Formula	Symmetry	Case	experiment	Functional	Calculated band gap Eg [eV]
Cu6SnSi	Pmm2	-	-	AM05	0.00
SnGe₃Se₄	R3m, rhombohedral	-	-	rev-vdW-DF2	0.00
TiNiCu	I4mm, tetragonal	under uniaxial strain of -1% in the [110] direction	-	DFT-LDA	0.00
CuSnF₆	R-3, rhombohedral	-	-	revPBE	0.00
CdSe (cadmium selenide)	P6₃mc, hexagonal	keeping the CdS lattice	unstrained CdSe (hexagonal, P63mc): band gap = 1.74 eV	BLYP	0.63
Al₃InN₄	P-43m, cubic	-	-	GW (G0W0@PBE)	3.65
HfSnSe₄	Imma, orthorhombic	keeping the HfSnS₄ lattice	-	AM05	0.00
PbSnS₂	R-3m, rhombohedral	-	PbSnS2 (Pnma): optical gap = 1.05 eV	HSE	0.38
WReS3Se	P3m1	-	-	revPBE	0.00
w-indium(III) nitride	-	uniaxially strained by +3% along [0001], zero transverse strain	unstrained InN (P63mc): band gap = 0.7 eV (300 K, direct)	HSE	0.19
zinc-blende gallium bismuthide	F-43m, cubic	keeping the GaSb lattice	-	HSEsol	0.00
Cs₂PbSnBr₆	P4/mmm, tetragonal	(110) biaxial strain, ε = +2.4%	-	DFT-LDA	1.03
CsRbCl₈	Pc, monoclinic	(100) biaxial strain, ε = -0.75%	-	HSE06@PBE	3.85
ferroelectric LN	R3c, rhombohedral	under uniaxial strain of -2% in the [11-20] direction	unstrained LiNbO3 (trigonal, R3c): band gap = 4.0 eV	GGA-PBEsol	3.41
SnSi₃O₈	Immm, orthorhombic	(010) biaxial strain, ε = -1.5%	-	HSE	5.94
SbGa2P3	Imm2	-	-	GGA-PBEsol	0.00
β-B₂HfO₅	-	-	-	HSE06@PBE	6.45
ScGaN₂	P3m1, trigonal	strained +1.8% in shear between [11-20] and [0001]	-	B3LYP	4.06
WV₃O₈	C2/m, monoclinic	-	-	MS2	0.00
InTl2GaSe4	P2/m	-	-	HSE	0.00
Bi₂Se	I4₁/amd, tetragonal	-	-	GGA-PBEsol	0.00
PbSrTi2O6	P4/mmm	-	Pb0.5Sr0.5TiO3 (alloy): optical gap = 3.55 eV (film)	GGA-PBEsol	1.83
Ti₂N₂O	Cmc2₁, orthorhombic	under uniaxial strain of +1% in the [100] direction	-	HSE03	3.01
Ga₂AlN₃	P3m1, trigonal	under uniaxial strain of +1.5% in the [11-20] direction	Ga2AlN3 (alloy, P63mc): band gap = 4.09 eV (film, photoluminescence peak)	GGA-PBE	2.51
YSc2In3N6	Cm	+1.2% biaxial strain in the (001) plane	-	GGA-PBE	1.31
HfZrTi2O8	Pm	+1% uniaxial strain along [001]	-	GGA-PBE	3.40
SnPbBr₄	P2/m, monoclinic	strained +1.8% in shear between [010] and [001]	-	HSE06@PBE	2.73
CdSO₄ (cadmium(II) sulfate)	F-43m, cubic	at 1.5 GPa	-	WC	3.66
KNbCl₆ (potassium hexachloroniobate(V))	P2₁, monoclinic	-	-	revPBE	2.23
W₂SSe₃	P3m1, trigonal	+1.5% biaxial (0001) strain at constant perpendicular cell length	-	GFN1-xTB (tight binding)	1.27
rock-salt barium telluride	-	under uniaxial strain of +3.6% in the [001] direction	-	GGA-PBEsol	1.45
TiO₂ (titania)	Fm-3m, cubic	keeping the HfO₂ lattice	unstrained TiO2 (phase not stated): band gap = 3.0 eV (298 K)	DFT-LDA	0.92